Computed values

| Formula | Symmetry | System | Functional | Result | measured |
|---|---|---|---|---|---|
| Nb2CN | Imm2 | +1% biaxial strain in the (001) plane | DFT-PBE | cell length a 3.037 angstrom; lattice constant b 5.792 angstrom; c lattice constant 5.179 angstrom; density 7.722 g cm⁻³; ⟨d$_{NN}$⟩ 2.239 angstrom; shortest bond length from C to its first coordination sphere 2.255 angstrom | - |
| CoPd$_{3}$Cu$_{2}$Sn$_{6}$ intermetallic | P$\bar{3}$m1 | uniaxial strain ε = -1% along [0001] | DFT-PBEsol | cell length a 4.064 angstrom; c lattice constant 15.61 angstrom; density 9.056 g cm⁻³; ⟨d$_{NN}$⟩ 2.603 angstrom; shortest bond length from Co to its first coordination sphere 2.446 angstrom; longest center-to-vertex distance in the Co coordination polyhedron 2.599 angstrom | - |
| Mo2BC | I-4m2 | +2% biaxial strain in the (001) plane | DFT-PBEsol | cell length a 3.162 angstrom; c lattice constant 16.11 angstrom; density 8.852 g cm⁻³; ⟨d$_{NN}$⟩ 2.087 angstrom; shortest bond length from Mo to its first coordination sphere 2.285 angstrom; longest center-to-vertex distance in the Mo coordination polyhedron 2.406 angstrom | unstrained Mo2BC (Cmcm): density 8.74 g/cm³ (from unit cell) |
| TaRuCuCo | Pmmm | at 7.5 GPa | DFT-PBE | cell length a 3.845 angstrom; lattice constant b 3.517 angstrom; c lattice constant 3.856 angstrom; density 12.88 g cm⁻³; ⟨d$_{NN}$⟩ 2.605 angstrom; mean bond length between the Cu site and its 12 nearest neighbours 2.646 angstrom | - |
| calcium europium aluminum silicide CaEu$_{2}$Al$_{3}$Si$_{3}$ | P6$_{3}$/mmc | - | PBE+U | cell length a 4.233 angstrom; c lattice constant 27.06 angstrom | - |
| strontium zinc nitride SrZn$_{2}$N$_{2}$ | P2/m | uniaxial strain ε = -0.8% along [100] | DFT-r2SCAN | cell length a 4.041 angstrom; lattice constant b 3.404 angstrom; c lattice constant 5.620 angstrom; density 5.529 g cm⁻³; ⟨d$_{NN}$⟩ 2.092 angstrom; shortest bond length from Sr to its first coordination sphere 2.642 angstrom | - |
| ordered Sn$_{0.75}$Ge$_{0.25}$O$_{2}$ | I$\bar{4}$2m | - | DFT-PBEsol | cell length a 4.953 angstrom; c lattice constant 10.63 angstrom; density 7.088 g cm⁻³; ⟨d$_{NN}$⟩ 1.938 angstrom; shortest bond length from Sn to its first coordination sphere 2.019 angstrom; longest center-to-vertex distance in the Sn coordination polyhedron 2.218 angstrom | - |
| TiVGeSi3 | C2 | -1.6% uniaxial strain along [001] | DFT-PBE | cell length a 4.753 angstrom; lattice constant b 8.258 angstrom; c lattice constant 4.802 angstrom; density 5.125 g cm⁻³; ⟨d$_{NN}$⟩ 2.504 angstrom; shortest bond length from Ti to its first coordination sphere 2.517 angstrom | - |
| barium tin titanium oxide Ba$_{3}$SnTi$_{2}$O$_{9}$ | P4/mmm | uniaxial strain ε = -0.8% along [001] | DFT-PBE | cell length a 4.100 angstrom; c lattice constant 12.13 angstrom; density 6.273 g cm⁻³; ⟨d$_{NN}$⟩ 2.182 angstrom; shortest bond length from Sn to its first coordination sphere 2.050 angstrom; longest center-to-vertex distance in the Sn coordination polyhedron 2.121 angstrom | - |
| spinel Lu$_{2}$CdSe$_{4}$ | - | - | DFT-PBEsol | cell length a 11.45 angstrom; density 6.888 g cm⁻³; ⟨d$_{NN}$⟩ 2.674 angstrom; shortest bond length from Lu to its first coordination sphere 2.776 angstrom; longest center-to-vertex distance in the Lu coordination polyhedron 2.776 angstrom | a = 11.515 Å (experimental value from ICSD), density 6.7 g/cm³ (spinel) |
| B27-titanium monoboride | - | (001)-plane biaxial strain: +1% | DFT (LDA) | cell length a 6.072 angstrom; lattice constant b 3.038 angstrom; c lattice constant 4.474 angstrom; density 4.722 g cm⁻³; ⟨d$_{NN}$⟩ 2.062 angstrom; shortest bond length from B to its first coordination sphere 1.800 angstrom | TiB (Pnma): a = 6.12, b = 3.06, c = 4.56 Å (diffraction, on the paper's own axes); unstrained TiB (orthorhombic, Pnma): density 4.56 g/cm³ (theoretical density) |
| scandium gallium aluminum nitride Sc$_{2}$GaAlN$_{4}$ | Imm2 | uniaxial strain ε = +1% along [010] | DFT-PBEsol | cell length a 4.352 angstrom; lattice constant b 4.414 angstrom; c lattice constant 17.05 angstrom; density 4.921 g cm⁻³; ⟨d$_{NN}$⟩ 2.077 angstrom; shortest bond length from Sc to its first coordination sphere 2.087 angstrom | - |